{"compound": "Ti4Cd5N3", "space_group": "P63/mmc", "method": "r2SCAN", "crystal density [g/cm³]": 7.52, "decomposition energy ΔEd (compound minus competing phases) [meV per atom]": 17, "cohesive energy [eV per atom]": 4.23, "density of states at the Fermi energy [per eV per atom]": 0.35}
{"compound": "CaMg₂Al₂₀ intermetallic", "space_group": "Cmcm", "system": "Hᵢ center", "method": "r2SCAN", "Eb of one added H atom [eV]": 0.80, "ΔV on adding one H atom [Å3]": -7.3, "change in total cell magnetisation on addition of one hydrogen atom [Bohr magnetons]": 0.00}
{"compound": "rubidium aluminum molybdate", "space_group": "R-3", "method": "r2SCAN", "volume [Å3/atom]": 16.1}
{"compound": "VOsB₄ (vanadium osmium boride)", "space_group": "P6₃/mmc", "method": "r2SCAN", "total magnetic moment per atom [μB/atom]": 0.00}
{"compound": "WSe₂ doped to 10^20.7 cm⁻³ with niobium and grown at 1100 °C with the anion chemical potential a fraction 0.6 of the way from the anion-poor to the anion-rich limit", "method": "Our DFT code (r²SCAN)", "remark": "an upper limit", "log10 of the compensating charge density in cm⁻³": 12}
{"compound": "Ta₂NbCl₇ (tantalum niobium chloride)", "space_group": "I4/mmm", "method": "r²SCAN+rVV10", "total magnetic moment per atom [μB/atom]": 0.00}
{"compound": "Tb₂Rh₃Sn₅ intermetallic", "space_group": "Ibam", "method": "PBEsol", "remark": "4f moments left out", "total magnetic moment per atom [μB/atom]": 0.00}
{"compound": "NaCuNb₂O₆ (sodium copper niobium oxide)", "space_group": "C2/m", "method": "r2SCAN", "volume [Å3/atom]": 13.8}
{"compound": "dimethyldimethoxygermane at a process temperature of 450 °C", "method": "B3LYP-D3(BJ)", "reaction energy on oxide [eV]": -0.27}
{"compound": "La3BiO4I4", "space_group": "Pmm2", "method": "HSE06", "computed bandgap energy [eV]": 3.85}
{"compound": "SrYNi₄ intermetallic", "space_group": "F-43m", "method": "r2SCAN", "total magnetic moment per atom [μB/atom]": 0.03}
{"compound": "bismuth tribromide", "space_group": "C2/m", "system": "(111) slab", "method": "optB86b-vdW", "E_surf [J/m^2]": 0.23}
{"compound": "YNi intermetallic", "space_group": "Pm-3m", "system": "(110) slab, no spin", "method": "r2SCAN", "E_surf [J/m^2]": 1.18}
{"compound": "palladium dioxide", "space_group": "P-3m1", "method": "rev-vdW-DF2", "volume [Å3/atom]": 11.5}
{"compound": "Cr₂Te₂BrCl", "space_group": "Pmm2", "method": "r²SCAN+rVV10", "remark": "the magnetic order is undecided", "total magnetic moment per atom [μB/atom]": 1.03}
{"compound": "LiPdH (lithium palladium hydride)", "space_group": "P4/mmm", "method": "PBEsol", "total magnetic moment per atom [μB/atom]": 0.00}
{"compound": "Hg₄BiS₂Cl₅", "space_group": "P2₁", "measured": "band gap 2.52 eV (powder, diffuse reflectance)", "method": "HSE06+D3", "computed minimum direct energy gap [eV]": 3.34, "crystal density [g/cm³]": 6.25, "decomposition energy ΔEd (compound minus competing phases) [meV per atom]": -1}
{"compound": "GaSb incorporating 40% AlSb and 10^19.1 beryllium atoms per cm³, grown at 520 °C with anion share 1 under a hydrogen pressure of 10^−3 bar and subsequently heat-treated at 350 °C", "method": "Our DFT code (r²SCAN)", "common logarithm of the number of holes per cubic centimeter": 19.10, "acceptor energy level [eV]": 0.0177, "log10 of the solid solubility limit in atoms/cm³": 20.31, "dopant supersaturation [eV]": -0.478}
{"compound": "AcMgSi (actinium magnesium silicide)", "space_group": "P6₃/mmc", "method": "r2SCAN", "largest atomic magnetic moment [Bohr magnetons]": 0.19, "net magnetization [T]": 0.10, "magnitude of the spin polarization at the Fermi level [%]": 22}
{"compound": "Ag₂BeCl₄ (silver beryllium chloride)", "space_group": "Fd-3m", "method": "DD-RSH-CAM with spin-orbit coupling", "computed bandgap energy [eV]": 5.49}
{"compound": "EuGa₂Al₂ intermetallic", "space_group": "I4/mmm", "method": "r2SCAN", "enthalpy of formation [eV per atom]": -0.49}
{"compound": "LiMgHf₂Si₂ (lithium magnesium hafnium silicide)", "space_group": "P-4m2", "method": "PBE", "computed bandgap energy [eV]": 0.00}
{"compound": "PbTiF₆ (lead titanium fluoride)", "space_group": "R-3", "method": "r2SCAN", "volume [Å3/atom]": 13.0}
{"compound": "B-doped diamond (C) with a dopant concentration of 10^18.5 cm⁻³, annealed at 600 °C after growth at 1000 °C and a hydrogen pressure of 10^−1 bar", "method": "VASP (PBEsol)", "remark": "hydrogen from H2 or its compound with the anion, whichever gives it the lower chemical potential; an upper limit", "log10 of the compensating charge density in cm⁻³": 12}
{"compound": "BaAu₂Ge₂ (barium gold germanide)", "space_group": "I4/mmm", "system": "(100) slab", "method": "PBE", "E_surf [J/m^2]": 0.61}
{"compound": "Bi-containing Si(001) in equilibrium with a reservoir of Cl at Δμ = −0.45 eV", "method": "VASP (PBE)", "surface formation energy [J/m^2]": 0.808, "clearing potential Δμ_clear [eV]": -0.867, "averaged surface stress [N/m]": 0.196, "distance to the nearest phase transition [eV]": 0.42, "segregation energy E_seg [eV]": -2.19}
{"compound": "SmPdAu₂ intermetallic", "space_group": "I4/mmm", "method": "r2SCAN", "remark": "4f moments left out", "total magnetic moment per atom [μB/atom]": 0.00}
{"compound": "tungsten trisulphide", "space_group": "P2₁/m", "method": "r²SCAN+rVV10", "total magnetic moment per atom [μB/atom]": 0.00}
{"compound": "PbPtS₂ (lead platinum sulfide)", "space_group": "Cmc2₁", "method": "r2SCAN", "total magnetic moment per atom [μB/atom]": 0.00}
{"compound": "3C-SiC:NV⁻ with one back C at an applied strain of (−1.4, +0.6, −1)%", "method": "Our DFT code (PBE, 216 sites)", "zero-field splitting parameter D [MHz]": 1032, "transverse zero-field splitting E [MHz]": 194, "a_iso(¹³C) at C1 [MHz]": 55.0, "anisotropic component b of the hyperfine interaction with ¹³C at C1 [MHz]": 28.4}
{"compound": "CuCsTeS₃", "space_group": "P2₁3", "method": "r²SCAN+rVV10", "total magnetic moment per atom [μB/atom]": 0.00}
{"compound": "La/Si(110) interface with an interlayer of 2 atomic layers of AlP", "method": "Our DFT code (r²SCAN)", "n-type Schottky barrier height [eV]": 0.590}